First-principles data

Q: What does r²SCAN give for monoclinic ordered Sc₀.₅Al₀.₅N (Cm, monoclinic) (-1% biaxial strain in the (010) plane)?
A: The calculated band gap is 3.65 eV.

Task: estimate the SCAN result for orthorhombic Fe₂CoPt (Pmmm, orthorhombic) (remark: doubtful: it includes the strain energy of another functional's geometry).
Answer: formation energy -0.27 eV per atom

Task: estimate the MACE-MPA-0 (machine-learned potential) result for trigonal Nb₃TiC₃Si (P3m1, trigonal).
Answer: bulk modulus 224 GPa

Q: What does PBE give for KNaLi2Se2 (P4mm) (-1% biaxial strain in the (001) plane) (remark: doubtful)?
A: The longest distance from Na to its first shell of neighbours is 3.897 Å.

Q: What does rVV10 give for ZnSn3O4 (P4mm)?
A: The volume is 18.1 Å³ per atom.

Q: What does LDA give for arsenopyrite iron arsenic sulfide (-3% biaxial strain in the (100) plane)?
A: The mean in-plane stress, positive in tension is -15.95 GPa.

Q: What does PBEsol give for La2MnAlO6 (P4/mmm)?
A: The lattice constant a is 3.819 Å, the lattice constant c is 7.578 Å, the density is 6.848 g/cm³ and the mean distance to the nearest neighbour is 2.050 Å.

Task: estimate the PBEsol result for rhombohedral ordered In₀.₅Ga₀.₅P₀.₅Sb₀.₅ (R3m, rhombohedral) (-1.5% biaxial strain in the (0001) plane).
Answer: lattice constant a 4.175 Å, lattice constant c 20.90 Å, density 5.324 g/cm³, mean distance to the nearest neighbour 2.462 Å, shortest distance from Ga to its first shell of neighbours 2.350 Å and longest distance from Ga to its first shell of neighbours 2.594 Å

Task: estimate the GW (G₀W₀@PBE) result for InGaN2 (P3m1) (on the lattice of InAlN2).
Answer: calculated smallest direct gap 1.052 eV
Measurements on In0.5Ga0.5N (alloy, wurtzite, P63mc) find a band gap of 1.75 eV (film, 295 K, optical absorption).

Task: estimate the PBE result for trigonal Sn₃SSe₂ (P3̄m1, trigonal) (at 3 GPa).
Answer: volume 25.4 Å³ per atom

Task: estimate the LDA result for LaY (P-6m2) (+2.4% biaxial strain in the (0001) plane).
Answer: volume 32.4 Å³ per atom

Task: estimate the PBEsol result for LiAu2Sb2 (I4/mmm).
Answer: calculated band gap 0.00 eV

Q: What does SevenNet-0 (machine-learned potential) give for cubic ordered Cd₀.₅Zn₀.₅Ga₂O₄ (F4̄3m, cubic)?
A: The volume is 11.4 Å³ per atom.

Q: What does PBEsol give for Pb3C2Ge (P3m1)?
A: The density of states within about 0.2 eV of the Fermi level is 0.222 states/eV per atom.

Task: estimate the PBE result for monoclinic ordered Si₀.₂₅Ge₀.₇₅O₂ (C2, monoclinic) (+2% uniaxial strain along [010]).
Answer: mean electron effective mass 0.50 electron masses

Task: estimate the LDA result for tetragonal Ti₄Cu₅Ni (P4/mmm, tetragonal).
Answer: calculated band gap 0.00 eV